Simulation summary

Task: estimate the r2SCAN result for NiAu3 in P4/mmm.
Answer: D(E) averaged from about 0.4 eV below to about 0.4 eV above E$_F$ 0.853 states/eV per atom

Task: estimate the HSEsol result for a (110)-oriented surface of MnMoTa$_2$ in P4/mmm (6.6 Å film).
Answer: D(E) averaged from about 0.2 eV below to about 0.2 eV above E$_F$ 0.674 states/eV per atom and maximum atom-resolved spin moment 3.814 μ_B

As measured, Sn3O4 (P21/c) has a band gap of 2.61 eV (nanostructure, diffuse reflectance).
Q: What does HSE06 give for the point defect Ti$_{\mathrm{Sn}}$ (6-fold site) in Sn$_3$O$_4$ in P2$_1$/c (1 in 12)?
A: The theoretical widest band gap in the vicinity of the Fermi level is 2.521 eV and the theoretical E$_{LUMO}$ − E$_{HOMO}$ is 2.521 eV.

Q: What does rev-vdW-DF2 give for Mg substituting for Sc (11-fold site) in Sc5Ga2Si in Fmmm (1 in 20)?
A: The D(E) averaged from about 0.4 eV below to about 0.4 eV above E$_F$ is 1.060 states/eV per atom.

Q: What does r2SCAN give for a (110)-oriented surface of half-Heusler BiPdGd (4.7 Å film)?
A: The IP is 3.51 eV.

Task: estimate the HSE06 result for the point defect Ga$_{\mathrm{Si}}$ in Cu$_7$Si in Fm$\bar{3}$m (1 in 4).
Answer: substitution energy E$_{sub}$ -0.25 eV

Q: What does HSE06 give for a (110)-oriented surface of MnCuSrSe$_3$ in Cmcm (7.5 Å film) (remark: doubtful)?
A: The electron affinity is 4.47 eV.

Q: What does PBEsol give for WTi$_2$C$_2$ in R3m?
A: The C$_{33}$ is 475.5 GPa, the C$_{44}$ is 138.6 GPa and the Poisson's ratio (Hill) is 0.262.

Task: estimate the PBEsol result for a neutral O vacancy (next to 1 Ge and 2 Ti) in TiGeO4 in P21212 (24-atom cell, from the pure elements).
Answer: E$_{form}$ 5.08 eV

Q: What does PET-MAD-S 1.6 (machine-learned potential) give for Au$_2$InKI$_4$ in I222?
A: The cell volume per atom is 38.5 Å³ per atom.

Task: estimate the r2SCAN result for Nb$_3$Ta$_2$HfN$_6$ in P$\bar{6}$m2.
Answer: D(E) averaged from about 0.4 eV below to about 0.4 eV above E$_F$ 0.213 states/eV per atom

Q: What does PBEsol give for a (001)-oriented surface of Al$_3$Cr$_2$ in P4$_1$32 (9.7 Å film) (remark: doubtful)?
A: The D(E) averaged from about 0.2 eV below to about 0.2 eV above E$_F$ is 0.764 states/eV per atom, the spin polarization near the Fermi level is 5.18 % and the maximum atom-resolved spin moment is 1.846 μ_B.

Task: estimate the PBEsol result for Sc6Bi3Te2S in C2/m.
Answer: formation energy -1.07 eV atom⁻¹

Q: What does r2SCAN+D3(BJ) give for a (10$\bar{1}$1)-oriented surface of α-quartz GeO$_2$ (3.4 Å film)?
A: The electron affinity is 5.79 eV.

Q: What does SCAN give for AuIrRu$_2$Mg$_4$ in C2/m (remark: doubtful: the average over energy may be far from the value at the Fermi level itself, and can even change the other way)?
A: The D(E) averaged from about 0.4 eV below to about 0.4 eV above E$_F$ is 0.933 states/eV per atom.

Task: estimate the HSE06 result for a (101)-oriented surface of Fe$_2$SrP$_2$ in I4/mmm (3.6 Å film).
Answer: magnetic moment per atom 1.06 μB/atom

Task: estimate the r2SCAN result for a (001)-oriented surface of InAu$_5$Pd$_6$ in Immm (6.2 Å film) (remark: doubtful).
Answer: D(E) averaged from about 0.2 eV below to about 0.2 eV above E$_F$ 0.355 states/eV per atom

Task: estimate the vdW-DF3-opt1 result for a (110)-oriented surface of PdRhScMg in F$\bar{4}$3m (11.2 Å film).
Answer: workfunction 4.19 eV

Task: estimate the PET-OMat-S (machine-learned potential) result for a nanosheet of TaZr$_2$Te$_6$ in C2/m (1 layer) (remark: doubtful: it includes the strain energy of another functional's geometry).
Answer: formation energy -0.70 eV atom⁻¹

Task: estimate the HISS result for Ag$_2$V$_3$ in I4/mmm.
Answer: D(E) averaged from about 0.4 eV below to about 0.4 eV above E$_F$ 0.525 states/eV per atom

Q: What does SevenNet-0 (machine-learned potential) give for a (0001)-oriented surface of Cu$_3$Ni$_2$Co$_2$ in R$\bar{3}$m (14.3 Å film)?
A: The specific surface energy is 1.80 J m⁻².

Task: estimate the HSE06 result for a (10$\bar{1}$0)-oriented surface of Al$_3$AuY$_3$Ge$_2$ in P$\bar{6}$2m (6.0 Å film) (remark: doubtful: it includes the strain energy of another functional's geometry).
Answer: specific surface energy 1.07 J m⁻²

Q: What does r2SCAN give for Ga$_2$CrTi$_2$ in P4/mbm?
A: The cell volume per atom is 15.9 Å³ per atom.

Task: estimate the PBEsol+D3(BJ) result for the (100) surface of NaPSe3 in P-1 (11.8 Å film).
Answer: IP 5.50 eV